Q: What does PBEsol give for orthorhombic InS (Pnnm)?
A: The calculated smallest direct gap is 1.464 eV.
In the lab, it shows a smallest direct gap of 2.58 eV (orthorhombic, single crystal, 10 K, optical absorption).

Task: estimate the r2SCAN-L result for As1 Si1 Ti6 (Pm3̄).
Answer: volume 15.6 Å³/atom

Q: What does r²SCAN give for Hg1 P2 (Pna2₁) ([001] axis strained by +1.5%, remaining dimensions unchanged)?
A: The static permittivity is 15.9.

Q: What does PET-MAD-S 1.6 (machine-learned potential) give for C1 Si2 Sn1 (Fmm2) ((001) in-plane biaxial strain of +1.2%)?
A: The volume is 18.8 Å³/atom.

Q: What does PET-MAD-S 1.6 (machine-learned potential) give for Al2 In1 Mg2 Rh1 (C2/m)?
A: The shear modulus (Hill average) is 49.67 GPa, the Young's modulus (Hill average) is 124.5 GPa, the highest zone-centre vibration of the computed cell is 413.9 cm⁻¹, the Poisson's ratio (Hill average) is 0.253, the longitudinal speed of sound in a polycrystal is 5.532 km/s and the transverse speed of sound in a polycrystal is 3.181 km/s.

Task: estimate the MACE-MPA-0 (machine-learned potential) result for CoGa2 (P4/mmm).
Answer: energy of formation -0.31 eV/atom

Task: estimate the LDA result for Ge3 O8 Ti1 (Pmmm) (constrained to the Ge₃SiO₈ lattice).
Answer: calculated band gap 1.45 eV

Q: What does PBEsol give for Ge1 O4 Zr1 (I4₁/amd)?
A: The long-wavelength refractive index (mean over directions) is 2.131 and the birefringence (extraordinary less ordinary index) is 0.112.